DFT results

At the optB88-vdW level, rocksalt europium monoxide shows an a-axis lattice constant of 5.040 Å. As measured, it has a = 5.144 Å (298.15 K). According to RPA, chalcopyrite copper gallium telluride (on the r2SCAN+rVV10 structure) has a B0 of 54 GPa. Experimentally, it has a bulk modulus of 44 GPa (chalcopyrite). At the revPBE level, hexagonal iron germanide (P6/mmm) shows an a-axis lattice constant of 4.985 Å and a unit-cell parameter c of 4.095 Å. Experiment gives FeGe (P6/mmm) a = 4.983, c = 4.049 Å (B35 (CoSn-type) kagome, above CDW transition, single crystal, 150 K, synchrotron single-crystal XRD). According to revTPSS, diamond-cubic germanium (Fd-3m) has a Γ-point TO mode frequency of 292 cm-1 and a zone-center LO phonon frequency of 292 cm-1. Measurements on Ge (Fd-3m) find a zone-centre TO phonon of 300.7 cm⁻¹ (diamond structure, 300 K, Raman line, Raman scattering) and a zone-centre LO phonon of 9.12 THz, or 304 cm⁻¹ (diamond). According to DFT-PBEsol, the holmium nickel antimonide HoNiSb (F-43m) has a mean atomic volume of 20.2 Å^3/atom. In the lab, it shows a volume of 20.46 Å³/atom (diffraction). According to r²SCAN+D4, awaruite (FeNi3) has a mean atomic volume of 10.8 Å^3/atom. As measured, it has a volume of 11.14 Å³/atom (diffraction). At the vdW-DF-cx level, rocksalt chromium nitride shows an E_f of -0.65 eV per atom. Measurements on it find a formation enthalpy of -28.2 kcal/mol (rock salt (B1), 298 K). At the vdW-DF-cx level, erbium aluminum garnet (Ia-3d) shows a mean atomic volume of 10.7 Å^3/atom. Experimentally, it has a volume of 10.72 Å³/atom (102 K, diffraction). At the DFT (LDA) level, titanium(III) oxychloride (Pmmn) shows a mean atomic volume of 15.2 Å^3/atom. Measurements on TiOCl (Pmmn) find a volume of 17.14 Å³/atom (diffraction). At the r²SCANh level, beta-cadmium diphosphide (P4_32_12) shows a computed energy gap of 2.15 eV. In experiments on it, the band gap is 2.02 eV (single crystal, 293 K). According to revTPSS, Ba2Cu3O4Cl2 (I4/mmm) has a mean atomic volume of 19.6 Å^3/atom. Experimentally, it has a volume of 19.10 Å³/atom (diffraction). At the rev-vdW-DF2 level, CeS (Fm-3m) shows an elastic tensor component C33 of 243 GPa, an elastic tensor component C44 of 28.8 GPa and an elastic tensor component C66 of 28.8 GPa. According to BLYP, NaCl-type lanthanum antimonide has an E_f of -1.33 eV per atom. Measurements on LaSb (Fm-3m) find a formation enthalpy of -261.1 kJ/mol, or -1.353 eV/atom (300 K, direct-reaction isoperibol calorimetry). According to DFT (r2SCAN), Na3VB6O13 (P2_12_12_1) has an a-axis lattice constant of 7.649 Å, a length of lattice vector b of 10.173 Å and a unit-cell parameter c of 12.445 Å. Experimentally, Na3VB6O13 (P212121) has a = 7.736, b = 10.188, c = 12.57 Å (273 K, diffraction, on the paper's own axes). At the HSEsol level, NaGe3P3 (Pmc2_1) shows an E_f of -0.19 eV per atom. According to rVV10, L12 Cu3Au (Pm-3m) has an a-axis lattice constant of 3.809 Å. In experiments on Cu3Au (Pm-3m), a = 3.749 Å (AuCu3 I type (L1_2)).